Calculated properties

| Compound | Symmetry | Case | Functional | Remark | Atomic volume [A^3/atom] | experiment |
|---|---|---|---|---|---|---|
| antiperovskite Na3OI | - | - | GGA-PBEsol | - | 20.4 | - |
| CdSbAs | P3m1 | - | optB86b-vdW | - | 25.1 | - |
| PtS | P42/mmc | - | WC | - | 18.4 | volume 18.36 Å³/atom (diffraction) |
| BaAgIn6 | P4/mmm | - | HISS+SOC | - | 27.6 | - |
| SnPbSi2 | R3m | - | GGA-PBEsol | - | 28.0 | - |
| GaBiS2 | P2/c | - | PET-OMat-S (machine-learned potential) | - | 23.3 | - |
| arsenic(III) selenide | Pnma | - | r2SCAN+rVV10 | - | 24.8 | As2Se3 (P21/c): volume 25.93 Å³/atom (diffraction) |
| LiNbO3-type zinc metagermanate | R3c | under uniaxial strain of -2% in the [11-20] direction | GGA-PBEsol | - | 9.5 | - |
| bismuth sulfide bromide | P2_1/m | - | optB88-vdW | - | 30.8 | BiSBr (Pnma): volume 26.00 Å³/atom (diffraction) |
| SrIr2Ge2 | I4/mmm | - | optPBE-vdW | - | 19.6 | - |
| Sr2ScRuO6 | Fm-3m | - | HSEsol | not the ground state | 12.3 | - |
| Cu2In | Cmcm | at 4 GPa | HISS | - | 14.5 | - |